Calculated properties

Nb$_{2}$S$_{5}$ [I4/mmm], at 7.5 GPa; GFN1-xTB (tight binding); atomic volume: 21 A^3/atom
GaIn$_{2}$N$_{3}$ [P3m1], -4.5% biaxial strain in the (0001) plane; GFN1-xTB (tight binding); atomic volume: 15 A^3/atom
SnPtCuPd [F$\bar{4}$3m], at 5 GPa; PBEsol; atomic volume: 15 A^3/atom
Li2PbO2 [C2/c]; SevenNet-0 (machine-learned potential); atomic volume: 15 A^3/atom
B$_{2}$SbN [P$\bar{4}$m2]; PBE; atomic volume: 12 A^3/atom
In7P6As [Imm2]; GFN1-xTB (tight binding); atomic volume: 27 A^3/atom
BaTiO3 [Amm2]; PBE; atomic volume: 13 A^3/atom [experimental value: volume = 12.85 Å³/atom (diffraction)]
CoNi3Si8 [Cmmm], +1.6% uniaxial strain along [010]; GFN1-xTB (tight binding); atomic volume: 15 A^3/atom
ordered Hg$_{0.75}$Zn$_{0.25}$Te [P$\bar{4}$m2], -1.2% biaxial strain in the (001) plane; LDA; atomic volume: 32 A^3/atom
SrAg2Zn2 [I4/mmm]; LDA; atomic volume: 20 A^3/atom
cubic lead titanium oxide [Pm$\bar{3}$m]; PBEsol; atomic volume: 12 A^3/atom [experimental value: PbTiO3 (P4mm): volume = 12.66 Å³/atom (90 K, diffraction)]
Fe$_{2}$ErSiC [Cmcm]; PBE; atomic volume: 13 A^3/atom
Pb3Sn2Se2Te3 [I4mm], at 2 GPa; PBE; atomic volume: 31 A^3/atom
Mg$_{2}$GeHfO$_{6}$ [R3]; r2SCAN; atomic volume: 11 A^3/atom
MgNiFe4O8 [R3m]; rigid-ion Morse (force field); atomic volume: 10 A^3/atom
ordered WS$_{1.25}$Te$_{0.75}$ [P3m1]; PBE+D3(BJ); atomic volume: 20 A^3/atom